Crystal & Space group & Method & Remark & Heat of formation [eV atom⁻¹] & measured \\
\hline
ScReNi4 & F-43m & hybrid DFT (HSE06) & - & -0.1 & - \\
Sc4Bi3SbSe4 & I4mm & DFT-PBEsol & - & -1.1 & - \\
CaOBr & C2/m & rSCAN & doubtful: it includes the strain energy of another functional's geometry & -2.3 & - \\
Ag$_{3}$Na$_{2}$Br$_{5}$ & C2/m & MACE-MPA-0 (machine-learned potential) & - & -1.0 & - \\
beta-cristobalite silicon dioxide & I-42d & SCAN+rVV10 & - & -3.1 & SiO2 (P3221): formation enthalpy -910.6 kJ/mol (298.15 K, CODATA key value) \\
InHg$_{2}$AgTe$_{4}$ & I-42m & DFT (LDA) & - & -0.2 & - \\
ZrCu$_{2}$S$_{3}$ & C2/m & hybrid DFT (HSE06) & - & -1.0 & - \\
MgLuCu2 & Fm-3m & WC & - & -0.2 & - \\